Formula  Space group  Case  experiment  Method  Remark  Magnetic moment [μ_B/atom]
strontium vanadium arsenide (SrVAs2)  #14  -  -  PBEsol  -  0.25
iron aluminum hydride (Fe3AlH)  #221  moments aligned ferromagnetically  -  PW91  -  1.21
manganese copper aluminum carbide (Mn6CuAlC2)  #123  -  -  PBEsol  -  1.01
Sr2LaVO6  I4/m  -  -  PBE+U  -  0.00
cubic perovskite KNiF3  Pm-3m  +2.4% uniaxial strain along [110]  -  mBJ  -  0.00
Mn3GaN  Pm-3m  -  -  PBE  -  0.55
manganese nickel germanide (Mn4NiGe)  #124  -  -  PBE  -  0.00
titanium niobium chromium nitride (TiNbCrN3)  #44  -  -  TPSS  -  0.35
Ru-Co-Ni compound Ru3Co2Ni  #164  lattice parameters set to Fe3Co2Ni values  -  optB86b-vdW  -  0.40
ZrVS2Se2  #6  under uniaxial strain of -1% in the [001] direction  -  LDA  -  0.12
Rh-Co compound RhCo  #166  -  -  PBE  -  1.15
Ca-Ni-Ga-Al compound Ca2Ni5Ga6Al6  #166  -  -  PBE  -  0.00
Ni  Im-3m  -  Ni (bcc, Im-3m): saturation moment per atom = 0.52 μB (film, grown on GaAs(100), thickness up to 3.5 nm)  rSCAN  -  0.60
Co5Pd2  C2/m  +3% biaxial strain in the (100) plane, other dimensions held  -  PBEsol  -  1.33
Mn2OSe  #166  -  -  r2SCAN  -  0.00
Na2Mn2AsSb  #99  (001)-plane biaxial strain: -0.75%  -  PBEsol  -  0.00
Fe-Pd-Ni compound FePdNi2  #123  -  -  LDA (VWN)  -  1.14
WVS2Te2  #156  (0001)-plane biaxial strain: +4.5%  -  r2SCAN+rVV10  -  0.18
Zr2NiCo3  R-3m  -  -  PBE  -  0.19
TiTaO4  P-4m2  -  -  PBE  -  0.15
cesium rubidium chromium oxide (Cs2RbCrO3)  #14  -  -  PBE+U  -  0.43
Fe2PtNi  Pmm2  -  -  PBE  -  1.59
SrMnP2  P4/nmm  -  -  PBEsol  not the ground state  0.00
TiIrO3  R3  -  -  LDA  -  0.00
Co  #225  -  saturation moment per atom = 1.7 μB (fcc, approximate value)  RPBE  -  1.66
sodium lithium vanadium oxide (Na3LiV2O6)  #15  -  -  PBE+U  -  0.17
Re-Co-Pt compound Re3Co3Pt2  #187  +1.5% shear deformation between [11-20] and [0001]  -  PBEsol  -  0.32
copper tin oxide (CuSnO3)  #12  -  -  LDA+U  -  0.20
manganese cobalt boride (MnCoB2)  #31  -  Co0.5Mn0.5B (alloy, Pnma): saturation moment per atom = 0.4245 μB (VSM)  LDA  -  0.44
Sc-V-Zn compound ScVZn2  #123  +1.2% shear deformation between [100] and [001]  -  PBEsol  -  0.39
Pb3FeTa2O9  Cm  -  -  PBE+U  -  0.27
MnPTe3  -  freestanding sheet, under an in-plane biaxial strain of +1.5%  -  LDA  -  0.31